Sr3Sc2Cu2O5S2 [I4/mmm, No. 139]
functional: MACE-MPA-0+D3(BJ) (machine-learned potential)
volume per atom: 15.2 Å³ per atom
experimental value: volume 15.42 Å³/atom (diffraction)

SrCaO4 [C2, No. 5], (001) biaxial strain, ε = +1.5%
functional: PBEsol
volume per atom: 13.9 Å³ per atom